Computed values

We ran HSE06+SOC on electrons in ordered In$_{0.125}$Al$_{0.875}$N in Cm and found that its Seebeck coefficient at 300 K (doping 1e+18 per cm³) is -336 μV/K, its Seebeck coefficient at 300 K (doping 1e+19 per cm³) is -154 μV/K and its Seebeck coefficient at 300 K (doping 1e+20 per cm³) is -42 μV/K.

When ThAgPO in P4/nmm (temperature: 300 K) is calculated with DFT-r2SCAN (remark: These force constants put the top of the spectrum at 499 cm⁻¹, where frozen waves give 563, so the fit is doubtful), the median free path (heat carriers) is 11 nm, the median speed (heat carriers) is 2.2 km/s and the median lifetime (heat carriers) is 6.3 ps.

When PdS2O6F2 in P-3 is calculated with r2SCAN+rVV10, the highest phonon frequency is 1312 cm-1, the highest longitudinal phonon frequency at gamma is 1312 cm-1, the mean phonon frequency is 484 cm-1, the Debye temperature of the mean phonon frequency is 928 K, the widest phonon gap is 209 cm-1 and the zero point energy is 90.0 meV/atom.

We ran DFT-r2SCAN on Cu$_{2}$SiSe$_{3}$ in Cc and found that its calculated band gap is 0.68 eV.

We ran r2SCAN+SOC on BaAu$_{2}$O$_{4}$ in I4$_{1}$/a (remark: The holes are so heavy that they may hop rather than move in bands, which the calculation assumes) and found that its undoped carriers of each sign (900 K) is 3e+16 per cm³.

When NiV(PO$_{4}$)$_{2}$ in P2$_{1}$/m (temperature: 600 K) is calculated with r2SCAN+U, the cubic forces at classical thermal displacements percent of harmonic is 18, the four phonon percent of heat carrying phonons scattering is 10 and the tunnelling percent of conductivity is 11.

We ran DFT-r2SCAN on ordered Ga$_{0.25}$Al$_{0.75}$N in Cm and found that its vibrational free energy (50 K) is 94 meV/atom, its vibrational free energy (100 K) is 93 meV/atom, its vibrational free energy (200 K) is 89 meV/atom, its vibrational free energy (298 K) is 80 meV/atom, its vibrational free energy (600 K) is 22 meV/atom and its vibrational free energy (1000 K) is -106 meV/atom.

When SrSi$_{2}$O$_{5}$ in Cmce (temperature: 300 K) is calculated with DFT-r2SCAN, the median free path (heat carriers) is 25 nm, the median speed (heat carriers) is 3.6 km/s and the median lifetime (heat carriers) is 7.3 ps.

We ran HSE06+SOC on holes in CaIn$_{2}$O$_{4}$ in Pnma and found that its highest power factor over relaxation time (300 K) is 22 ×10¹⁰ W/(m K² s), its highest power factor over relaxation time (600 K) is 30 ×10¹⁰ W/(m K² s) and its highest power factor over relaxation time (900 K) is 32 ×10¹⁰ W/(m K² s).

We ran r2SCAN+rVV10 on ordered In$_{0.5}$Ga$_{0.5}$As$_{0.5}$P$_{0.5}$ in R3m (remark: without LO-TO splitting) and found that its highest zone-center phonon is 325 cm⁻¹.

We ran DFT-r2SCAN on cristobalite-type BPO4 in I-4 and found that its percent change of axes for 1 percent of volume (a) is 0.46 and its percent change of axes for 1 percent of volume (c) is 0.07.

When Pd$_{2}$P$_{2}$O$_{7}$ in C2/c (temperature: 300 K) is calculated with DFT-r2SCAN, the lattice thermal conductivity is 7.1 W/(m K), the isotopically pure lattice thermal conductivity is 7.1 W/(m K), the lattice thermal conductivity in 100 nm grains is 4.2 W/(m K), the lattice thermal diffusivity is 3.3 mm²/s, the isochoric heat capacity is 2.14 MJ/(m³ K) and the heat capacity weighted anharmonic linewidth percent of frequency is 1.4.

We ran DFT-r2SCAN on SrGeO3 in C2/c and found that its isochoric specific heat at 298 K is 0.463 J/(g K).

We ran DFT-r2SCAN on Sr$_{2}$Si$_{5}$N$_{8}$ in Pmn2$_{1}$ and found that its rms displacement along one axis at 298 K (Sr) is 0.087 Å, its rms displacement along one axis at 298 K (Si) is 0.055 Å and its rms displacement along one axis at 298 K (N) is 0.079 Å.

In experiments on BaZrSi3O9 (P-6c2), the refractive index is 1.685 (bazirite, at 589 nm, along c, synthetic). We ran DFT-r2SCAN on bazirite (BaZrSi$_{3}$O$_{9}$) and found that its electronic permittivity is 2.86, its ionic permittivity is 6.03, its refractive index is 1.69, its birefringence is 0.009, its reflectance below the gap is 0.066 and its electronic polarisability is 18.3 Å³ per formula unit.

We ran HSE06+SOC on holes in β-KBiSe$_{2}$ and found that its Seebeck coefficient at 300 K (doping 1e+18 per cm³) is 753 μV/K, its Seebeck coefficient at 300 K (doping 1e+19 per cm³) is 555 μV/K, its Seebeck coefficient at 300 K (doping 1e+20 per cm³) is 356 μV/K and its Seebeck coefficient at 300 K (doping 1e+21 per cm³) is 161 μV/K.

We ran r2SCAN+rVV10 on LaY$_{2}$ScSe$_{6}$ in R3 (temperature: 600 K) and found that its frequency below which heat is carried in 100 nm grains (50%) is 33 cm-1 and its frequency below which heat is carried in 100 nm grains (90%) is 129 cm-1.

We ran r2SCAN+rVV10 on AgAlSnTe4 in I-4 (at 300 K) and found that its cubic forces at classical thermal displacements percent of harmonic is 20, its four phonon percent of heat carrying phonons scattering is 18 and its tunnelling percent of conductivity is 2.

When SrMgNi(PO4)2 in P-1 (at 600 K) is calculated with r2SCAN+U, the frequency below which heat is carried in 100 nm grains (50%) is 65 cm-1 and the frequency below which heat is carried in 100 nm grains (90%) is 239 cm-1.

As measured, BaGdFe2O5 (Pmma) has a volume of 13.10 Å³/atom (diffraction). We ran r2SCAN+U on BaGdFe$_{2}$O$_{5}$ in Pmma and found that its volume is 13.2 Å³ per atom.

When γII-Li$_{2}$MnSiO$_{4}$ is calculated with r2SCAN+U and HSE06, the static dielectric constant is 6.4.

We ran HSE06+SOC on Ba$_{3}$Zn$_{2}$As$_{4}$ in C2/m and found that its undoped conductivity over relaxation time (best conducting, 300 K) is 7.0 ×10¹⁸ per Ω m s, its undoped conductivity over relaxation time (best conducting, 600 K) is 12 ×10¹⁸ per Ω m s, its undoped conductivity over relaxation time (best conducting, 900 K) is 18 ×10¹⁸ per Ω m s, its undoped conductivity over relaxation time (second, 300 K) is 6.8 ×10¹⁸ per Ω m s, its undoped conductivity over relaxation time (second, 600 K) is 11 ×10¹⁸ per Ω m s and its undoped conductivity over relaxation time (second, 900 K) is 16 ×10¹⁸ per Ω m s.

We ran DFT-r2SCAN on MnCoGe in Pnma and found that its zero point swelling is 0.55 % of volume, its volume at 300 K is 13.14 Å³/atom, its density at 300 K is 7.85 g/cm³, its static bulk modulus is 138 GPa, its bulk modulus at 0 K is 134 GPa and its bulk modulus at 300 K is 129 GPa.

When ordered Sr$_{0.5}$Ca$_{0.5}$VO$_{3}$ in Pmc2$_{1}$ is calculated with PBEsol+U (remark: signs depend on the cell's orientation), the piezoelectric strain coefficient (d15) is -1.0 pC/N, the piezoelectric strain coefficient (d24) is -5.0 pC/N, the piezoelectric strain coefficient (d31) is -0.6 pC/N, the piezoelectric strain coefficient (d32) is -0.7 pC/N and the piezoelectric strain coefficient (d33) is 4.7 pC/N.